Simulation summary

Task: estimate the PBEsol result for the (11-20) surface of Nb4C3 in R-3m (6.2 Å film).
Answer: N(E) within ~0.2 eV of EF 0.642 states/eV per atom

Q: What does PBE give for ordered Sc0.25In0.25Al0.5N in Imma, #74?
A: The calculated VBM–CBM gap is 1.92 eV.

Q: What does PBEsol give for V substituting for Si (site 2 of 2) in kyanite (Al2SiO5) in P-1 (1 in 4)?
A: The net spin magnetisation per cell is 0.999 μ_B and the highest spin moment of any atom is 0.917 μ_B.

Q: What does PBE+D3(BJ) give for a neutral P-on-Ga antisite (next to 3 As and 1 P) in ordered Ga0.4Al0.6P0.6As0.4 in Cm, #8 (30-atom cell, from the pure elements) (remark: doubtful: it includes the strain energy of another functional's geometry)?
A: The defect formation energy is 2.46 eV.

Q: What does LDA give for GaIn2AlSc2N6 in C2, #5?
A: The average distance between In and its 6 nearest neighbours is 2.264 Å and the average distance between Ga and its 6 nearest neighbours is 2.189 Å.

Q: What does PBEsol give for the (11-20) surface of InAl2P2As in P3m1 (4.0 Å film)?
A: The ionisation energy is 5.72 eV.

Q: What does PW91 give for half-Heusler SnNiZr?
A: The calculated VBM–CBM gap is 0.48 eV.
When it is measured, the band gap is 0.46 eV (activation of high-temperature resistivity).

Q: What does revPBE give for Ga2AlInO6 in R3 (remark: doubtful)?
A: The reciprocal of the direction-averaged inverse hole effective mass is 1.504 mₑ.

Task: estimate the PBE result for the (100) surface of SnTiSr2O6 in P4/mbm, #127 (5.7 Å film).
Answer: CBM depth below vacuum 3.01 eV

Task: estimate the PBEsol result for GdRbSe2 in R-3m, #166.
Answer: highest spin moment of any atom 6.775 μ_B

Q: What does PBE+D3(BJ) give for a sheet of PdPtAsI in R3m (3 layers) (remark: doubtful)?
A: The work function φ is 4.73 eV.

Task: estimate the WC result for the (010) surface of NbTaHfC3 in Imm2, #44 (11.2 Å film).
Answer: work function φ 3.37 eV

Task: estimate the revPBE result for a (0001) film of VSi2 (about 8 Å thick, with Ta for the outermost V).
Answer: work function φ 3.72 eV

Task: estimate the PBEsol result for Pd substituting for Co in CoCuSi2 in Pmc21 (1 in 8).
Answer: substitution energy E_sub 0.45 eV

Task: estimate the PET-OMat-S+D3(BJ) (machine-learned potential) result for a neutral vacancy on the H sublattice in FeSr2H6 in Fm-3m, #225 (36-atom cell, from the pure elements).
Answer: defect formation energy 1.64 eV

Task: estimate the PBE result for substitutional Cd on the In site in corundum-type In2S3 (25% Cd).
Answer: calculated widest DOS gap near the Fermi level EF 1.023 eV and calculated electronic gap between occupied and empty levels 0.000 eV
In experiments on undoped In2S3 (I41/amd), the band gap is 2.12 eV (powder, optical characterisation).